Formula, Symmetry, System, Theory, Remark, Result, experiment
VPt2Se4Te2, P-3m1, -, r²SCAN+rVV10, -, total magnetic moment per atom 0.17 μB per atom, -
Ga4TeSeS2, -, two-dimensional (2D) nanosheet, DFT (PBEsol), doubtful, electron affinity χ 4.19 eV, -
Mg3ZnSe4, Cm, -, DFT (PBE), -, lowest optical-branch frequency at the BZ center (negative for an imaginary mode) 54.77 cm^-1; mean clamped-ion dielectric constant 5.201; directionally averaged long-wavelength refractive index 2.281, -
PbCrO3, Pm-3m, -, r2SCAN meta-GGA, not the ground state, density of electronic states g(E) within roughly 0.2 eV on either side of the Fermi level 0.498 states/eV per atom; spin polarisation near the Fermi level 99.94 %; max. atomic spin moment ms 2.194 Bohr magnetons, "ordered moment = 2.2 μB (cubic perovskite, powder, for Cr, neutron diffraction)"
Al2SnWO8, Cm, +1.12% shear strain between [100] and [010], DFT (PBE), doubtful, conduction-band effective mass 2.17 mₑ, -
VHfS2Se2, -, two-dimensional (2D) nanosheet, DFT (PBE), doubtful, total magnetic moment per atom 0.18 μB per atom, -
LaCu3Pt2, P6/mmm, +1.6% strain applied along the [1-100] axis, DFT (PBE), -, density of electronic states g(E) within roughly 0.2 eV on either side of the Fermi level 0.289 states/eV per atom, -
ZrPCl, P3m1, -1.6% biaxial strain in the (0001) plane, PBE+D3(BJ), -, out-of-plane strain ε⊥ for the (0001) orientation 0.666 %, -
MoTi3V2N6, Pmm2, -, MACE-MPA-0 (machine-learned potential), -, atomic volume 9.3 Å^3/atom, -
Hg4PTe2Br, Pmm2, -, DFT (PBEsol), -, atomic volume 32.1 Å^3/atom, -
Sr2ZrTiO6, Pmm2, -, HSE03, -, theoretical minimum vertical band gap 4.209 eV, -
RuNi3Si8, Cmmm, -, MACE-MPA-0 (machine-learned potential), -, atomic volume 13.9 Å^3/atom, -
1T-SnSe2, P-3m1, -1.5% biaxial strain in the (0001) plane, DFT-LDA, -, theoretical Eg 0.27 eV, "unstrained SnSe2 (P-3m1): band gap = 1.2 eV (300 K, optical absorption)"
cubic Cs2AgBiBr6, -, -, SCAN, -, hole effective mass (harmonic mean over directions) 0.363 mₑ, -
LaHfNO2, Pmma, under 9 GPa pressure, r2SCAN meta-GGA, -, hole effective mass (harmonic mean over directions) 0.619 mₑ, -
LuInGa2O6, P-3m1, -, r2SCAN meta-GGA, -, atomic volume 11.7 Å^3/atom, -
Ca3TiCAs2, P-6m2, under 1 GPa pressure, DFT (PBEsol), not the ground state, total magnetic moment per atom 0.17 μB per atom, -
perovskite-type LaRh3B, -, under 4 GPa pressure, DFT (PBEsol), -, density of electronic states g(E) within roughly 0.2 eV on either side of the Fermi level 0.681 states/eV per atom, -
YRe2SiC, Cmcm, +1.5% strain applied along the [001] axis, revTPSS, -, density of electronic states g(E) within roughly 0.2 eV on either side of the Fermi level 0.472 states/eV per atom, -
ScBiAl2O6, I-42m, under 2.5 GPa pressure, DFT-LDA, -, volumetric change -1.109 %, -
K2VNbO6, P4/mmm, -, SevenNet-0 (machine-learned potential), -, elastic constant C44 82.97 GPa; Poisson's ratio (Voigt–Reuss–Hill average) 0.258; polycrystalline longitudinal sound velocity 8.492 km/s; polycrystalline transverse sound velocity 4.852 km/s; Debye temperature from elastic constants 691.8 K, -
ordered CdSe0.5Te0.5, R3m, -, DFT (PBE), -, atomic volume 33.1 Å^3/atom, -
RuNi7Si4, P-3m1, -, r²SCAN+rVV10, -, theoretical Eg 0.00 eV, -
ordered Ga0.5Al0.5N, Cm, ordered Cm structure with 44% unlike-atom pairs, optB88-vdW, -, theoretical Eg 2.95 eV, -
ZnSiN2, P3m1, +2.4% biaxial strain in the (0001) plane, PET-OMat-S (machine-learned potential), -, lowest optical-branch frequency at the BZ center (negative for an imaginary mode) 177.4 cm^-1, -
tetragonal BaTiO3, P4mm, "uniaxial ε_[001] = -3%, ε⊥ = 0", TPSS, -, theoretical minimum vertical band gap 2.463 eV, "unstrained BaTiO3 (tetragonal, P4mm): smallest direct gap = 3.13 eV (single crystal, 298 K, from k^2 extrapolation, optical absorption edge)"
CaMg2Bi2, P-3m1, -1.5% strain applied along the [11-20] axis, GW (G₀W₀@PBEsol), -, theoretical minimum vertical band gap 1.105 eV, -
Zr6NbN7, R-3m, -, MACE-MPA-0 (machine-learned potential), -, lowest optical-branch frequency at the BZ center (negative for an imaginary mode) 65.19 cm^-1, -
W6Mo, Fmmm, +1.5% uniaxial strain along [010], DFT (PBEsol), -, density of electronic states g(E) within roughly 0.2 eV on either side of the Fermi level 0.475 states/eV per atom; E_strained − E_unstrained 4.308 meV per atom; applied uniaxial stress (σ > 0 for tension) 6.178 GPa, -
Cd5HgS3Te3, P3m1, +2% (11-20) biaxial strain, r2SCAN meta-GGA, -, atomic volume 30.8 Å^3/atom, -
KAlF4, I-4m2, -, PET-MAD-S 1.6+D3(BJ) (machine-learned potential), -, atomic volume 15.0 Å^3/atom, KAlF4 (P4/mbm): volume = 13.05 Å³/atom (diffraction)
Mg5Hg3S4Se4, R3m, -, PET-OMat-S (machine-learned potential), -, elastic constant C44 13.97 GPa; Poisson's ratio (Voigt–Reuss–Hill average) 0.351; polycrystalline longitudinal sound velocity 3.859 km/s; polycrystalline transverse sound velocity 1.851 km/s; Debye temperature from elastic constants 208.1 K, -